Computed values

With evGW0@r2SCAN, we obtain for SnC2N2Se2 in P-1 (at a pressure of 3 GPa) a calculated energy band gap of 3.36 eV.
Calculations on tungsten tetrachloride oxide (WOCl4) in I4 with optB88-vdW yield a modulus of rigidity (Hill average) of 11.60 GPa, an E_Hill of 28.54 GPa, an elastic stiffness coefficient c11 of 19.80 GPa, an elastic stiffness coefficient c12 of 10.75 GPa and an elastic stiffness coefficient c13 of 10.05 GPa.
Calculations on SrCuSF in P4/nmm (under uniaxial strain of -1.2% in the [001] direction) with DFT (PBEsol) yield a mean atomic volume of 16.2 Å3/atom. Experimentally, unstrained SrCuSF (P4/nmm) has a volume of 16.94 Å³/atom (diffraction).
With MACE-MPA-0 (machine-learned potential), we obtain for Mn2Fe5Zn in I4/mmm a mean atomic volume of 11.6 Å3/atom.